With HSE06, we obtain for rhombohedral BaBiO3 (space group R3, #146) a calculated widest gap near the Fermi level of 2.626 eV and a calculated gap between filled and empty levels of 2.626 eV.

With HSE06, we obtain for a Ge dopant on an In site (site 3 of 4) in monoclinic In4Al4P7As (space group Pm, #6) (site fraction 1/8) a calculated widest gap near the Fermi level of 0.977 eV and a calculated gap between filled and empty levels of 0.000 eV.

Calculations on a P dopant on a Se site in cubic BeZn3Se4 (space group P-43m, #215) (site fraction 1/16) with LMBJ yield a calculated widest gap near the Fermi level of 3.125 eV and a calculated gap between filled and empty levels of 0.000 eV.

With HSE06, we obtain for a Ta dopant on an In site in wurtzite InP (space group P63mc, #186) (site fraction 1/18) a calculated widest gap near the Fermi level of 0.697 eV, a calculated gap between filled and empty levels of 0.550 eV, a net spin moment of the cell of 2 μB and a largest spin moment on one atom of 1.023 μB. Measurements on InP (P63mc) find a band gap of 1.42 eV (nanostructure, 300 K, photoluminescence).

With LDA, we obtain for a neutral O vacancy (next to 1 Mg and 2 Si) in a sheet of MgSnSi2O6 (30-atom cell) a calculated widest gap near the Fermi level of 2.160 eV and a calculated gap between filled and empty levels of 2.160 eV.

Calculations on monoclinic Sn3GeSi2 (space group Cm, #8) with TM yield a calculated widest gap near the Fermi level of 0.221 eV and a calculated gap between filled and empty levels of 0.221 eV.

With HSE06, we obtain for a Mn dopant on a Li site in orthorhombic KLi2As (space group Pmmn, #59) (site fraction 1/32) a calculated widest gap near the Fermi level of 0.929 eV, a net spin moment of the cell of 4 μB and a largest spin moment on one atom of 4.321 μB.

With HSE06+D3(BJ), we obtain for monoclinic In3Ga3S2Te4 (space group Cm, #8) a calculated widest gap near the Fermi level of 1.368 eV and a calculated gap between filled and empty levels of 1.368 eV.

With DD-PBE0, we obtain for Au substituting for Ag (site 1 of 2) in Ag3PSe4 (space group Pmn21) (8.33% Au) a calculated widest gap near the Fermi level of 1.137 eV and a calculated gap between filled and empty levels of 1.137 eV.

With r2SCAN+D3(BJ)-ATM, we obtain for a H dopant on an O site (5-fold site) in tetragonal Sr3SiO5 (space group P4/ncc, #130) (site fraction 1/20) a calculated widest gap near the Fermi level of 3.924 eV and a calculated gap between filled and empty levels of 0.516 eV.

With HSEsol, we obtain for orthorhombic SiO2 (space group Ibam, #72) a calculated widest gap near the Fermi level of 7.439 eV and a calculated gap between filled and empty levels of 7.439 eV. In experiments on SiO2 (amorphous, fused silica), the band gap is 9.0 eV (298 K).

With HISS, we obtain for a neutral vacancy on the Na sublattice (site 1 of 2) in monoclinic Na2ScCrSe4 (space group P2/m, #10) (32-site supercell) (remark: doubtful: the moment doesn't fit the electron count, so bands are partly filled on this k-mesh) a calculated widest gap near the Fermi level of 1.634 eV, a calculated gap between filled and empty levels of 0.000 eV, a net spin moment of the cell of 12 μB and a largest spin moment on one atom of 3.230 μB.

Calculations on a neutral vacancy on the P sublattice (site 3 of 3) in rhombohedral InGa6P7 (space group R3, #146) (28-site supercell) with TPSSh yield a calculated widest gap near the Fermi level of 1.365 eV and a calculated gap between filled and empty levels of 0.000 eV.

With r2SCAN, we obtain for a Cs dopant on a K site in cubic KNaTa2O6 (space group Fm-3m, #225) (site fraction 1/4) a calculated widest gap near the Fermi level of 2.666 eV and a calculated gap between filled and empty levels of 2.666 eV.

With r2SCAN, we obtain for a Na dopant on a Bi site in hexagonal Bi2Si3O9 (space group P63/m, #176) (site fraction 1/4) a calculated widest gap near the Fermi level of 2.650 eV and a calculated gap between filled and empty levels of 1.305 eV.

Calculations on a neutral vacancy on the Zn sublattice (6-fold site) in monoclinic CdZnSiO4 (space group Cm, #8) (28-site supercell) with HSE06 yield a calculated widest gap near the Fermi level of 1.870 eV, a calculated gap between filled and empty levels of 0.059 eV, a net spin moment of the cell of 2 μB and a largest spin moment on one atom of 0.532 μB.

With HSE06, we obtain for a Cl dopant on a Te site in cubic ZnTe (x_Cl = 3.7%) a calculated widest gap near the Fermi level of 1.846 eV and a calculated gap between filled and empty levels of 0.000 eV. Experimentally, undoped ZnTe (F-43m) has a band gap of 2.26 eV (bulk).

Calculations on In substituting for Ti (site 1 of 2) in HfTi2SiC4 (space group P3m1) (1 in 8) with r2SCAN yield a calculated widest gap near the Fermi level of 1.232 eV and a calculated gap between filled and empty levels of 0.000 eV.

Calculations on neutral interstitial C in trigonal Ba3Rh2BiO9 (space group P-3m1, #164) (30-site supercell) with LDA yield a calculated widest gap near the Fermi level of 0.218 eV and a calculated gap between filled and empty levels of 0.000 eV.

Calculations on a Cu dopant on a Cd site in rhombohedral CdZnTe2 (space group R3m, #160) (site fraction 1/7) with HSE06 yield a calculated widest gap near the Fermi level of 1.539 eV and a calculated gap between filled and empty levels of 0.000 eV.

Calculations on HgZn3S4 (space group Pmn21) with DD-PBE0 yield a calculated widest gap near the Fermi level of 2.456 eV and a calculated gap between filled and empty levels of 2.456 eV.

Calculations on a Te dopant on a S site in beta-CuCNS (space group R3m, #160) (site fraction 1/8) with r2SCAN0 yield a calculated widest gap near the Fermi level of 4.059 eV and a calculated gap between filled and empty levels of 4.059 eV. In the lab, CuCNS (β, R3m) shows an optical gap of 3.6 eV (p-type, absorption edge at 345 nm, diffuse reflectance).

With PBE0, we obtain for a Te dopant on a Se site (site 3 of 4) in monoclinic Cd2ZnSSe2 (space group Pm, #6) (site fraction 1/8) a calculated widest gap near the Fermi level of 2.203 eV and a calculated gap between filled and empty levels of 2.203 eV.

Calculations on monoclinic Cs2AcYS4 (space group P2/m, #10) with PBEsol yield a calculated widest gap near the Fermi level of 2.177 eV and a calculated gap between filled and empty levels of 2.177 eV.